Computed values

We ran GW (G0W0 from PBE) on CaMg2PBi (P3m1) and found that its calculated smallest direct gap is 1.273 eV. We ran RPBE on Cd2SSe (P63mc) (on the lattice of Hg2SSe) and found that its calculated band gap is 0.86 eV. When Cd5S4Se (Imm2) is calculated with DFT (r2SCAN), the hole mass (harmonic mean over directions) is 0.361 m_e. When Na2Te3 (Cmce) is calculated with PBE+D3(BJ), the mean electron effective mass is 0.19 m_e. We ran MS2 on zinc-blende AlP (F-43m) and found that its hole mass (harmonic mean over directions) is 0.385 m_e. When δ-WN (P-6m2) is calculated with DFT (r2SCAN), the elastic constant C13 is 282.9 GPa, the elastic constant C33 is 730.7 GPa and the elastic constant C44 is 128.1 GPa. We ran DFT (PBE) on Mn5Al2B2C (R-3m) and found that its lattice constant a is 2.891 Å and its lattice constant c is 44.70 Å. When In3AsSb2 (Imm2) (+1.5% isotropic strain within the (001) plane) is calculated with PET-OMAD-S (machine-learned potential), the lowest optical phonon at the zone centre (negative if imaginary) is 40.14 cm⁻¹. When a sheet of SnBi2Te4 (on the lattice of GeBi2Te4) is calculated with DFT (PBEsol) (remark: without LO-TO splitting), the highest zone-center phonon frequency is 151 cm-1. When Pb3BrI5 (P3m1) is calculated with DFT (LDA), the formation energy is -0.98 eV/atom. We ran optB86b-vdW on SrAl2Si2 (P-3m1) and found that its volume is 22.5 Å³/atom. We ran DFT (r2SCAN) on perovskite-type Mn4C (remark: doubtful) and found that its volume is 13.0 Å³/atom. When TiWO5 (I4mm) is calculated with DFT (PBE) (remark: without LO-TO splitting), the highest zone-center phonon frequency is 999 cm-1. When TaW2N3 (Cm) is calculated with DFT (r2SCAN), the volume is 10.4 Å³/atom. When stishovite (SiO2) is calculated with PBE0@PBE, the calculated band gap is 7.91 eV. Experiment gives it an optical gap of 8.75 eV (single crystal, 290 K, optical absorption threshold). When LaBiAl2O6 (P42/mcm) is calculated with DFT (LDA) (remark: doubtful: it includes the strain energy of another functional's geometry), the formation energy is -2.96 eV/atom. When Ca2MnVO5 (Ima2) is calculated with PBE+U, the largest spin moment on one atom is 4.100 μB. When LaHg2 (P6/mmm) (-1% isotropic strain within the (0001) plane) is calculated with DFT (PBE), the lowest optical phonon at the zone centre (negative if imaginary) is 41.48 cm⁻¹. When tetragonal rutile SnO2 (uniaxially strained by +0.75% along [001]) is calculated with DFT (PBE), the lowest optical phonon at the zone centre (negative if imaginary) is 111.5 cm⁻¹. When ordered Nb0.5Ta0.5C (R-3m) is calculated with PET-OMAD-S (machine-learned potential), the volume is 11.0 Å³/atom. We ran PBEsol+D3 on MgZn2O3 (Cm) (Cm order with 44% unlike pairs) and found that its volume is 11.8 Å³/atom. We ran LDA (VWN) on ordered EuCd0.5Zn0.5 (P4/mmm) (under an applied pressure of 3 GPa) and found that its mean Fermi velocity is 2.316 10⁵ m/s and its largest spin moment on one atom is 6.728 μB. We ran DFT (PBEsol) on ordered PbZnS0.5Se1.5 (Pm) and found that its formation energy is -0.52 eV/atom. We ran DFT (PBE) on BaSc2ZrS4 (C2/m) (+1.5% isotropic strain within the (001) plane) and found that its density of states within about 0.2 eV of the Fermi level is 0.439 states/eV per atom, its energy relative to the unstrained cell is 3.881 meV/atom and its mean in-plane stress, positive in tension is 1.813 GPa.